According to r²SCAN, aluminum niobate (AlNbO4) (F-43m) has a mean electron mass of 2.38 electron masses.
At the GFN1-xTB (tight binding) level, GaAl3P3N (Amm2) shows a bulk modulus of 72 GPa.
At the vdW-DF-cx level, AlGeO3 (P-31m) (remark: doubtful: it includes the strain energy of another functional's geometry) shows an energy of formation of -2.5 eV per atom.
At the r2SCAN-L level, ZrZnAg2 (I-4m2) shows a volume of 18 Å³ per atom.
At the r²SCAN level, Ti2VAlC2 (P3m1) (on the lattice of Ti2NbAlC2) (remark: doubtful) shows a resistivity at 300 K of 42 μΩ cm.
At the PET-OMat-S (machine-learned potential) level, ScRhPt2 (P4/mmm) (+2% uniaxial strain along [100], other dimensions held) shows an energy relative to the unstrained cell of 5.216 meV/atom and a uniaxial stress, positive in tension of 5.170 GPa.
According to PBEsol, AgGaSe2O8 (C2/m) has a calculated band gap of 0.9 eV.
At the PBEsol+D3(BJ) level, ordered Cd0.75Hg0.25F2 (Pm) shows an energy of mixing from HgF2 and CdF2 in the Pnma structure of 0.907 meV/atom.
At the PBEsol level, CdCuOS (P4/nmm) shows a density of 5.892 g/cm³, a mean distance to the nearest neighbour of 2.277 Å, a lattice constant a of 3.769 Å, a lattice constant c of 8.888 Å and a mean distance from the Cu site to its 4 nearest neighbours of 1.935 Å.
At the MS2 level, hcp lutetium shows a volume of 28 Å³ per atom. As measured, it has a volume of 29.69 Å³/atom (diffraction).
At the r²SCAN level, CsLaLuF7 (Amm2) shows a lowest optical phonon at the zone centre (negative if imaginary) of 37.30 cm⁻¹, a mean electronic relative permittivity of 2.225 and a long-wavelength refractive index (mean over directions) of 1.492.
According to PBEsol, InGaNAs (Pm) has a density of states within about 0.2 eV of the Fermi level of 0.185 states/eV per atom.
At the Stillinger-Weber (force field) level, ordered Cd0.5Hg0.25Zn0.25S0.25Te0.75 (Amm2) shows a bulk modulus of 50 GPa.
According to PBEsol, Sc2Ru3Ni (R-3m) has a lowest optical phonon at the zone centre (negative if imaginary) of 119.0 cm⁻¹, a resistivity from phonons at 300 K (in the basal plane) of 25.91 μΩ cm, a resistivity from phonons at 300 K (along c) of 115.0 μΩ cm, an electron-phonon coupling constant λ of 0.414 and an electrons' mean free path at 300 K of 5.685 nm.
According to PBEsol, In2CuGa3O6 (C2/m) has a longitudinal speed of sound in a polycrystal of 5.780 km/s, a transverse speed of sound in a polycrystal of 3.033 km/s and an elastic Debye temperature of 439.4 K.
According to r²SCAN, Ba3Ti2S6 (I4/mmm) (-0.5% biaxial strain in the (001) plane) has a net moment of 0.1 μB per atom.
At the r2SCAN+SOC level, CGe2Si5 (R3m) shows a volume of 18 Å³ per atom.
At the PET-OMat-S (machine-learned potential) level, In3Ga4NAs6 (Cm) shows a shear modulus (Hill average) of 34.30 GPa, a Young's modulus (Hill average) of 86.15 GPa, a Poisson's ratio (Hill average) of 0.256, a Vickers hardness (empirical estimate) of 5.180 GPa, a longitudinal speed of sound in a polycrystal of 4.408 km/s and a transverse speed of sound in a polycrystal of 2.526 km/s.
According to SCAN+rVV10, AlIn2GaPSb3 (Pm) has a volume of 29 Å³ per atom.
At the rVV10 level, CaZn2P2 (P-3m1) shows a calculated band gap of 0.8 eV.
According to EAM (force field), PtAl4 (I4/mmm) has a lowest optical phonon at the zone centre (negative if imaginary) of 83.63 cm⁻¹.
According to PBEsol, cupric oxide (CuO) (P42/mmc) (+2.4% uniaxial strain along [001]) has a volume of 11 Å³ per atom. Experimentally, unstrained CuO (C2/c) has a volume of 9.85 Å³/atom (diffraction).
According to r2SCAN+rVV10, Mo2CrS2Se4 (P3m1) (-1% biaxial strain in the (0001) plane) (remark: not the ground state; doubtful) has an energy relative to the unstrained cell of 2.775 meV/atom and a mean in-plane stress, positive in tension of -2.253 GPa.
At the EAM (force field) level, WMoPtAl (F-43m) (remark: without LO-TO splitting) shows a top optical phonon of 260 cm⁻¹.
At the r²SCAN level, YCo2Ge2 (I4/mmm) (-1.5% biaxial strain in the (001) plane) (remark: without LO-TO splitting) shows a top optical phonon of 319 cm⁻¹.
According to PET-OMAD-S (machine-learned potential), InGaAs2 (P4/nmm) has a volume of 21 Å³ per atom.
At the PET-MAD-S 1.6 (machine-learned potential) level, NiAs-type titanium monoselenide (P63/mmc) (-2% biaxial strain in the (11-20) plane) shows a volume of 17 Å³ per atom. Experiment gives unstrained TiSe (P63/mmc) a volume of 17.06 Å³/atom (diffraction).
According to HISS+SOC, YTiNi4Ga2 (P-6m2) has a calculated band gap of 0.0 eV.
At the PBEsol level, SrCu2O3 (Pmmn) (-1.5% uniaxial strain along [001]) (remark: without LO-TO splitting) shows a top optical phonon of 615 cm⁻¹.
At the r2SCAN+rVV10 level, InBiO4 (Cmmm) shows a volume of 13 Å³ per atom.
According to LAK, ZrAu (P4/nmm) has a volume of 21 Å³ per atom.
According to SG4, Sc3Pd2Cu (P4/mmm) (remark: without LO-TO splitting) has a top optical phonon of 262 cm⁻¹.